Calculated properties

Compound; Symmetry; Theory; Result; observed
Bi2O3 (bismuth oxide); No. 160; HSE06+D3; "ρ_calc 8.201 g/cc; mean nearest-neighbour distance 2.138 Å; unit-cell parameter a 6.563 Å; length of lattice vector c 7.588 Å; average Bi-site bond length (3 nearest neighbors) 2.216 Å"; Bi2O3 (α (bismite), P21/c): density 9.371 g/cm³ (298 K, X-ray density)
M'-lutetium tantalate; -; r²SCAN; "ρ_calc 9.772 g/cc; mean nearest-neighbour distance 1.966 Å; unit-cell parameter a 5.055 Å; cell length b 5.425 Å; length of lattice vector c 5.233 Å; ∠(a, c) of the conventional cell 96.06 degrees"; "a = 5.237, b = 5.424, c = 5.058 Å (M'-type fergusonite, P2/a, ceramic, P2/a setting, powder XRD, on the paper's own axes); LuTaO4 (phase not stated): density 9.75 g/cm³"